formula & symmetry & theory & theoretical E$_{g}$ [eV] & experiment \\
\hline
LiBeP & R$\bar{3}$m & evGW@r²SCAN & 2.18 & - \\
Ga$_{2}$Al$_{3}$N$_{5}$ & R3m & HSE06 & 4.18 & Ga2Al3N5 (alloy, P63mc): band gap = 5.0 eV (film, 10 K, band-edge photoluminescence peak) \\